Computed values

compound; space group; case; theory; remark; result; measured
orthorhombic Mo7Co; Cmmm; -; MACE-MPA-0 (machine-learned potential); -; "Hill shear modulus 91.06 GPa; Hill Young's modulus E_H 246.0 GPa; Poisson's ratio (Voigt–Reuss–Hill average) 0.351; longitudinal acoustic velocity (polycrystalline average) 6.290 km/s; shear sound speed (polycrystalline) 3.017 km/s; θ_D^el 408.1 K"; -
orthorhombic GeSi15; Amm2; +0.5% biaxial strain in the (010) plane; DFT-r2SCAN; doubtful; effective mass of electrons 0.26 m₀; -
OsPAs; Pmn21; at 8 GPa; DFT-PBE; doubtful; "orientationally averaged electronic relative permittivity ε_r,∞ 18.72; directionally averaged long-wavelength refractive index 4.327"; -
tetragonal LaScTa2O8; I-4; -; DFT-PBE; -; ΔE_f -3.1 eV per atom; -
orthorhombic In2AlPAs2; Imm2; -; DFT-HSE06; -; computed energy band gap 1.1 eV; -
orthorhombic LiCr3O8; Pnnm; +1% uniaxial strain along [001]; r2SCAN0; not the ground state; largest on-site spin moment 2.431 Bohr magnetons; -
hexagonal WVS2Te2; P-6m2; -; PBE+D3(BJ); -; magnetization M 0.2 μB per atom; -
ZnO; -; -; DFT-PBE; without LO-TO splitting; ω_max(Γ) 511 cm-1; highest zone-centre phonon 552 cm⁻¹ (the silent B1 mode, at 10 K, by inelastic neutron scattering, on a single crystal)
monoclinic SiGe5N8; Pm; -3% biaxial strain in the (001) plane; PET-OMat-S (machine-learned potential); -; volume per atom 12 Å³/atom; -
rock-salt SnP; -; +4.5% uniaxial strain along [001]; PBE+D3(BJ); -; "density of states N(E) averaged over approximately E_F ± 0.2 eV 0.346 states/eV per atom; mean magnitude of the group velocity on the Fermi surface 12.63 10⁵ m/s; strain energy 19.73 meV per atom; uniaxial stress (tension positive) 6.062 GPa"; -
L1₂-ordered Pt3Ag; -; -; DFT-PBE; -; ΔE_f 0.0 eV per atom; -
cubic Si3C5; P-43m; -0.75% biaxial strain in the (001) plane; Tersoff (force field); -; lowest optical phonon frequency at Γ (imaginary shown as negative) 725.6 cm-1; -
Pb2Ti2P3Cl3; P-6m2; at 0.5 GPa; DFT-PBE; -; volume strain ε_V -1.155 %; -
GaAl2As3; P3m1; on the lattice of GaAl2P3; PET-MAD-S 1.6 (machine-learned potential); -; bulk modulus 111 GPa; -
BiOCl; -; freestanding sheet; PET-MAD-S 1.6+D3(BJ) (machine-learned potential); -; mean 2D Young's modulus 90.91 N/m; -
CoAl; P213; -1% uniaxial strain along [001]; DFT-PBEsol; -; volume per atom 12 Å³/atom; -
tetragonal Pb2CuZnO4; P4/mmm; -; DFT-r2SCAN; -; density of states N(E) averaged over approximately E_F ± 0.2 eV 0.102 states/eV per atom; -
orthorhombic In4AlP5; Imm2; at 6 GPa; AM05; -; hole effective mass m_h* harmonically averaged over directions 0.218 m₀; -
hexagonal WN; P6_3/mmc; -; DFT-PBEsol; without LO-TO splitting; ω_max(Γ) 628 cm-1; -
rhombohedral TlLuS2; R-3m; +2% uniaxial strain along [0001]; DFT-PBEsol; -; ⟨ε_⊥⟩ -0.526 %; -
cubic CaHfO3; -; at 12 GPa; DFT-PBEsol; -; "a-axis lattice constant 3.983 angstrom; volumetric mass density 7.006 g/cm³; mean nearest-neighbor separation 2.156 angstrom; minimum first-shell distance around O 1.991 angstrom; first-shell O bond distance (max.) 1.991 angstrom; volume strain ε_V -5.745 %"; -
trigonal C3Si5; P3m1; -; DFT-PBEsol; -; density of states N(E) averaged over approximately E_F ± 0.2 eV 0.247 states/eV per atom; -
TiSiO4; R3m; -; SevenNet-0 (machine-learned potential); -; volume per atom 21 Å³/atom; -
Ta2V3CN4; P3m1; -; DFT-PBEsol; -; density of states N(E) averaged over approximately E_F ± 0.2 eV 0.370 states/eV per atom; -